Calculated properties

- SnWS3Se (space group P3m1): rVV10 volume per atom 22.1 A^3/atom
- TiAs (space group Fm-3m), biaxially strained by -1.5% in the (001) plane: PET-OMat-S (machine-learned potential) volume per atom 17.1 A^3/atom
- SnHfSi2O8 (space group P3m1): LDA (remark: doubtful: it includes the strain energy of another functional's geometry) ΔEf -2.60 eV per atom
- ScTiGa2O6 (space group R3), with the lattice vectors of ScAlGa2O6: PBE computed Eg 0.00 eV
- KLiAu2S2 (space group Amm2): HSE06@PBE computed Eg 2.74 eV
- CSi7 (space group Amm2), ε_[010] = +1%, uniaxial: PBEsol cell length a 3.629 Å, b 7.439 Å, c lattice constant 10.33 Å, ρ_calc 2.485 g/cm3, average nearest-neighbor distance ⟨dNN⟩ 2.145 Å, shortest C–X distance (X in the first shell) 1.995 Å
- cubic Na2S, biaxially strained by -0.8% in the (001) plane: GW (G0W0@PBE) computed min. direct gap 4.206 eV
- AlIn4GaSe6, nanosheet: r²SCAN+D4 (remark: doubtful) VBM depth below vacuum 6.10 eV
- beta-Si3N4 (space group P6_3/m), under 5 GPa pressure: PBEsol (remark: without LO-TO splitting) highest phonon wavenumber at q = 0 (without LO–TO splitting) 1067 cm-1; vs observed: Si3N4 (beta, P63/m) at ambient pressure: highest zone-centre phonon 1045 cm⁻¹ (ceramic, 300 K, micro-Raman)
- LaDyAl2O6 (space group R32): SevenNet-0 (machine-learned potential) lowest Γ-point phonon frequency excluding acoustic modes (imaginary reported as negative) -95.76 cm-1
- Co2Cu3Al3 (space group P-6m2), with the lattice vectors of Ir2Cu3Al3: PBE electronic density of states near the Fermi level (within about 0.2 eV) 0.743 states/eV per atom, spin polarization near the Fermi level -17.34 %, maximum site-projected spin moment 0.728 Bohr magnetons
- Si7C3 (space group Imm2): PBEsol maximum distance from C to its first-shell neighbors 1.982 Å